{"formula": "PrMn2GeSi", "sg": "I4mm", "xc": "r2SCAN meta-GGA", "bulk modulus B_0 [GPa]": 85}
{"formula": "CaLaCuMnO6", "sg": "Pc", "xc": "r2SCAN+rVV10", "bulk modulus B_0 [GPa]": 182}
{"formula": "Mg2FeGaMo2O8", "sg": "Imm2", "xc": "r2SCAN+U", "bulk modulus B_0 [GPa]": 178}
{"formula": "CuScSnS3", "sg": "Cmc2_1", "xc": "r2SCAN+rVV10", "bulk modulus B_0 [GPa]": 48}
{"formula": "GeSi", "sg": "Pmma", "xc": "r2SCAN+rVV10", "bulk modulus B_0 [GPa]": 87}
{"formula": "Mn3Ge", "sg": "Pm-3n", "xc": "r2SCAN meta-GGA", "bulk modulus B_0 [GPa]": 79, "expt.": "Mn3Ge (hexagonal kagome, antiferromagnetic, P63/mmc): bulk modulus = 65.9 GPa (single crystal, 300 K, resonant ultrasound spectroscopy)"}
{"formula": "Cs2IF", "sg": "P4/nmm", "xc": "r2SCAN meta-GGA", "bulk modulus B_0 [GPa]": 12}
{"formula": "V2Pd5Cu", "sg": "Cmmm", "xc": "r2SCAN meta-GGA", "bulk modulus B_0 [GPa]": 177}
{"formula": "(ClOF3)(ClF3)", "sg": "P2_12_12_1", "xc": "r2SCAN+rVV10", "bulk modulus B_0 [GPa]": 12}
{"formula": "NaWO3", "sg": "Pm-3m", "xc": "r2SCAN meta-GGA", "bulk modulus B_0 [GPa]": 231}
{"formula": "LiVWO6", "sg": "P-1", "xc": "r2SCAN+rVV10", "bulk modulus B_0 [GPa]": 79}
{"formula": "Mg2FeH6", "sg": "Fm-3m", "xc": "r2SCAN meta-GGA", "bulk modulus B_0 [GPa]": 85, "expt.": "bulk modulus = 75.4 GPa (powder, high-pressure synchrotron X-ray diffraction)"}
{"formula": "BaGa2BiAs", "sg": "P21/m", "xc": "r2SCAN+rVV10", "bulk modulus B_0 [GPa]": 47}
{"formula": "Ti5VCrBi", "sg": "R3m", "xc": "r2SCAN meta-GGA", "bulk modulus B_0 [GPa]": 103}
{"formula": "TaN (tantalum nitride)", "sg": "P6_3/mmc", "xc": "r2SCAN meta-GGA", "bulk modulus B_0 [GPa]": 360, "expt.": "TaN (P-6m2): bulk modulus = 351 GPa (powder, in situ high-pressure X-ray diffraction)"}
{"formula": "Hg2Os2O7 pyrochlore", "xc": "r2SCAN meta-GGA", "bulk modulus B_0 [GPa]": 192}